DFT results

We ran hybrid DFT (HSE06) on cubic Cu3WO6 (Pa-3) and found that its largest site-resolved magnetic moment is 0.74 Bohr magnetons, its saturation magnetic polarisation Js is 0.00 T and its E(lowest non-FM order) − E(FM) is -5 meV per magnetic atom.
We ran r2SCAN+rVV10 on tetragonal GaAl3Sb4 (I-42m) and found that its mass density is 4.56 g cm⁻³, its formation energy ΔEcp relative to the most competing phases is 2 meV per atom and its atomization energy per atom is 3.40 eV atom⁻¹.
When monoclinic AgAuGeSe3 (Cc) is calculated with DFT (r2SCAN), the volume per atom is 25.8 Å^3/atom.
When Ga4SnTe9 (P4) is calculated with hybrid DFT (HSE06), the theoretical direct band gap is 1.41 eV.
We ran r2SCAN+U on monoclinic MgFeV4O12 (C2/c) (remark: the magnetic order is undecided) and found that its largest site-resolved magnetic moment is 3.37 Bohr magnetons, its saturation magnetic polarisation Js is 0.00 T and its E(lowest non-FM order) − E(FM) is 0.0 meV per magnetic atom.
When orthorhombic Cu2GeSe3 (Pnma) is calculated with hybrid DFT (HSE06), the theoretical bandgap is 0.84 eV. In the lab, Cu2GeSe3 (Imm2) shows a band gap of 0.78 eV.
When triclinic K2Ba7(O2)8 (P-1) is calculated with hybrid DFT (HSE06), the theoretical bandgap is 3.71 eV.
We ran AMSET without the carriers' screening of phonons (r2SCAN's bands fitted to HSE06's, with spin-orbit coupling) on cubic Bi2Nb3Te5 (I-43m) (temperature: 600, bands: hse06, carriers: holes, doping: 19) and found that its AMSET-calculated hole mobility μh at 600 K is 91 cm²/Vs, its hole drift mobility along the second-best axis at T = 600 K from AMSET is 91 cm²/Vs, its polar optical phonon (POP) fraction of intrinsic hole scattering at 600 K is 93 %, its hole POP scattering rate at 600 K (undoped crystal) is 16.8 per ps, its μh (p = 10¹⁹ cm⁻³, 600 K, AMSET) is 69 cm²/Vs and its AMSET electrical conductivity at 600 K for a hole concentration of 10¹⁹ cm⁻³ is 111 S/cm.
We ran SCAN on triclinic VO (P-1) and found that its magnetization M is 0.00 Bohr magnetons per atom.
We ran DFT (r2SCAN) on cubic LiAg2Zn (Fm-3m) and found that its volume per atom is 15.3 Å^3/atom.
We ran DFT (r2SCAN) on orthorhombic HgV2O6 (Pbca) and found that its electronic dielectric permittivity εel (r2SCAN meta-GGA) is 6.17.
We ran DFT (r2SCAN) on the (110) facet of tetragonal Be2Si9S20 (P-42m) and found that its surface energy per unit area is 0.14 J/m².